Calculated properties

C, P at a substitutional site in a sheet, 3.12% P | GGA-PBE | electron affinity: 4.22 eV
beta-Ge$_3$N$_4$, (0001) surface, 4.6 Å film | r²SCAN | electron affinity: 5.67 eV
NaGaTe₂ (space group I4/mcm, tetragonal), (101) facet, d_slab = 15.5 Å | GGA-PBEsol | electron affinity: 4.22 eV
WSSe (space group No. 164), freestanding sheet, 4 layers | PBE+D3(BJ) | electron affinity: 3.59 eV
ordered AlP$_{0.75}$As$_{0.25}$ (space group No. 160), (11-20) surface, 9.8 Å film | HSE06+D3(BJ) | electron affinity: 4.43 eV
SnO$_2$ (space group No. 122), (1 1 0) surface, 8.3 Å film | r²SCAN | electron affinity: 6.48 eV [expt.: SnO2 (P42/mnm): electron affinity 4.5 eV]
ordered GeS$_{0.5}$Se$_{0.5}$ (space group No. 26), freestanding sheet, 1 layer | HSE06@PBE | electron affinity: 3.10 eV
YTaO4 (space group P21/c), (010) surface, 9.9 Å film | RPBE | electron affinity: 3.52 eV
AlN, (110)-cut slab, about 11 Å thick | HSE06@PBE | electron affinity: 2.66 eV
Al$_2$NP (space group No. 156), (11-20) surface, 7.0 Å film | PBEsol+D3 | electron affinity: 3.77 eV
WSeTe (space group Pm), sheet, 1 layer | PBE+D3(BJ) | electron affinity: 3.51 eV
InGaN2 (space group Pmc21), (010) surface, 17.7 Å film | GGA-PBE | electron affinity: 4.67 eV
InGaS2 (space group R3m), sheet, 3 layers | PBE+D3(BJ) (remark: doubtful) | electron affinity: 5.10 eV
HfPtSi (space group F-43m), (110) surface, 4.3 Å film | PW91 | electron affinity: 3.65 eV
PbFCl-type SrFBr, (1 0 0) surface, 10.4 Å film | GGA-PBEsol | electron affinity: 1.56 eV
polar orthorhombic ZrO$_2$, (1 0 0) surface, 10.6 Å film | GGA-PBEsol | electron affinity: 3.38 eV [expt.: ZrO2 (phase not stated): electron affinity 2.07 eV]
rutile TiO2 (space group P42/mnm), (110) surface, 6.6 Å film | GGA-PBE | electron affinity: 5.09 eV [expt.: TiO2 (rutile, P42/mnm): electron affinity 3.9 eV (approximate)]
ordered In$_{0.5}$Al$_{0.5}$Sb (space group No. 160), (11-20) surface, 9.1 Å film | LDA | electron affinity: 3.96 eV
o-HfO$_2$ (space group No. 29), (1 0 0) surface, 7.8 Å film | GGA-PBEsol | electron affinity: 3.17 eV [expt.: HfO2 (phase not stated): electron affinity 2.5 eV]
Zn$_3$O$_2$S (space group No. 44), (1 0 0) surface, 6.9 Å film | HSE06@PBE | electron affinity: 4.07 eV
SrTe$_2$ (space group No. 205), (0 0 1) surface, 11.9 Å film | GGA-PBE | electron affinity: 3.43 eV
PbSbAsO$_6$ (space group No. 149), (11-20) surface, 10.3 Å film | GGA-PBEsol | electron affinity: 4.71 eV
wurtzite InN (space group No. 186), (10-10) surface, 12.4 Å film | WC | electron affinity: 4.99 eV [expt.: InN (P63mc): electron affinity 5.7 eV]
2H-Si$_{0.5}$Ge$_{0.5}$, (10-10) surface, 10.1 Å film, hydrogen-capped | HSE06@PBE | electron affinity: 3.30 eV
GeO$_2$, (101)-cut slab, about 7 Å thick, with Se for the outermost O | GGA-PBEsol | electron affinity: 4.63 eV
ordered AlAs$_{0.2}$Sb$_{0.8}$ (space group No. 160), (11-20) surface, 4.3 Å film | GGA-PBEsol | electron affinity: 3.80 eV
wurtzite InP (space group No. 186), (11-20) surface, 8.3 Å film | HSE06@PBE | electron affinity: 3.65 eV [expt.: InP (zincblende, F-43m): electron affinity 4.38 eV]
TiPtSi (space group No. 216), (1 1 0) surface, 8.3 Å film | HSEsol | electron affinity: 3.99 eV
Zn3Si2GeN6 (space group P31m), (10-10) surface, 14.0 Å film | LDA | electron affinity: 4.86 eV
GeSi$_2$N$_4$ (space group No. 11), (0 1 0) surface, 5.9 Å film | HSE | electron affinity: 4.18 eV
MgCdSSe (space group No. 156), (11-20) surface, 10.4 Å film | MS2 | electron affinity: 3.68 eV
PtSSe, freestanding sheet | GGA-PBEsol (remark: doubtful) | electron affinity: 4.79 eV